DFT results

PET-MAD-S 1.6 (machine-learned potential) predicts that Bi2MgBa2 (Cmc21) has a lowest optical phonon at the zone centre (negative if imaginary) of 39.58 cm⁻¹, a mean lattice thermal conductivity at 300 K of 1.221 W/(m K) and a mean lattice thermal conductivity at 300 K with a single isotope of each element of 1.225 W/(m K).

MACE-MPA-0 (machine-learned potential) gives W3Ru (Pm-3n) a volume of 15.1 Å³/atom.

r2SCAN meta-GGA predicts that RbRhTe2 (P-3m1) has a hole mass (harmonic mean over directions) of 0.650 m_e.

HSE06 hybrid DFT gives InAlGa4Ni6 (I4/mmm) an energy of formation of -0.43 eV/atom.

HSE06 hybrid DFT predicts that InRh3Mg2 (Cmmm) has an energy of formation of -0.69 eV/atom.

PET-OMat-S+D3(BJ) (machine-learned potential) predicts that Ga2In3Sc3N8 (P2/m) has a volume of 11.4 Å³/atom.

GAM gives Ni3O4 (Cmmm) (remark: not the ground state; doubtful) a density of states within about 0.4 eV of the Fermi level of 0.831 states/eV per atom.

GGA-PBEsol predicts that In5NP3As (R3m) (remark: without LO-TO splitting) has a top optical phonon of 495 cm-1.

LAK gives tin(II) telluride (P63/mmc) a density of states within about 0.4 eV of the Fermi level of 0.176 states/eV per atom.

HSE06 hybrid DFT predicts that Ga2Zn2Pt2Al (R-3m) has a density of states within about 0.2 eV of the Fermi level of 0.250 states/eV per atom.

GGA-PBEsol gives Rh6WV (P4/mmm) a density of states within about 0.2 eV of the Fermi level of 0.669 states/eV per atom, a shear modulus (Hill average) of 180.6 GPa, a Young's modulus (Hill average) of 452.0 GPa, an elastic constant C11 of 572.8 GPa, an elastic constant C12 of 128.1 GPa and an elastic constant C13 of 211.7 GPa.

rev-vdW-DF2 gives AgPdIn2Bi2 (F222) a density of states within about 0.2 eV of the Fermi level of 0.430 states/eV per atom.

MVS gives InSc2Y2N5 (Immm) a calculated smallest direct gap of 1.225 eV.

r2SCAN-L predicts that Ag2Lu3YO4 (Amm2) (remark: doubtful: it includes the strain energy of another functional's geometry) has an energy of mixing from Y2AgO2 and Lu2AgO2 in the I4/mmm structure of 1.199 meV/atom.

PET-MAD-S 1.6 (machine-learned potential) gives KSbTe2 (C2/c) a volume of 40.8 Å³/atom.

In experiments on YInO3 (P63cm), the highest zone-centre phonon is 611 cm⁻¹ (powder, 295 K, Raman). MACE-MPA-0 (machine-learned potential) predicts that yttrium indium oxide (Pna21) (remark: without LO-TO splitting) has a top optical phonon of 565 cm-1.

In the lab, unstrained In2O3 (Ia-3) shows an electronic permittivity of 4.5 and a refractive index of 2.05 (298 K, at photon energy near the band gap). r2SCAN meta-GGA gives indium(III) oxide (R-3) (+2.25% [11-20]/[1-100] shear strain) a lowest optical phonon at the zone centre (negative if imaginary) of 111.5 cm⁻¹, a mean electronic relative permittivity of 4.254 and a long-wavelength refractive index (mean over directions) of 2.062.

r2SCAN meta-GGA predicts that Sc4SbTe4 (C2/m) (under uniaxial strain of -2% in the [001] direction) has a lowest optical phonon at the zone centre (negative if imaginary) of 65.42 cm⁻¹.

Experiment gives unstrained V2O3 (R-3c) a volume of 9.91 Å³/atom (diffraction). PET-OMat-S (machine-learned potential) gives corundum-type V2O3 (R-3c) (-2.4% biaxial strain in the (10-10) plane) a volume of 10.5 Å³/atom.

GGA-PBEsol predicts that BiLu2SbO8 (C2) has a longitudinal speed of sound in a polycrystal of 5.148 km/s, a transverse speed of sound in a polycrystal of 2.722 km/s and an elastic Debye temperature of 392.7 K.

rVV10 gives GaAlIn2SSe3 (Cm) an energy of formation of -0.61 eV/atom.

mBEEF gives YClIBr (C2) a mean electron mass of 1.86 m_e.

PET-OMat-S (machine-learned potential) gives V3ZrP2 (I4mm) an energy of formation of -0.88 eV/atom.

DFT-LDA predicts that Ga6CuZn2Ti3 (C2/m) has a density of states within about 0.4 eV of the Fermi level of 0.335 states/eV per atom.